Simulation summary

1. CuInW2O8 (#3), neutral W vacancy (site 2 of 2), 24-atom cell: HSE12 (remark: doubtful) calculated widest gap near the Fermi level 0.942 eV
2. (001)-oriented cotunnite PbCl2 surface, 10.0 Å film: PBEsol calculated band gap 2.68 eV; vs experimental value: PbCl2 (Pnma): band gap = 4.86 eV (probably a direct gap, at an unstated temperature, from optical spectra, on microcrystals embedded in NaCl)